DFT (PBEsol) predicts that tetragonal CeRu2Si2 [I4/mmm] has a formation energy of -0.87 eV per atom.
DFT (PBE) gives orthorhombic CsGeSe4Sm [P212121] a length of lattice vector a of 6.878 Å, a cell parameter along the b axis of 7.184 Å and a unit-cell edge length c of 18.820 Å. Measurements on CsGeSe4Sm (P212121) find a = 6.707, b = 7.067, c = 18.334 Å (298 K, diffraction, on the paper's own axes).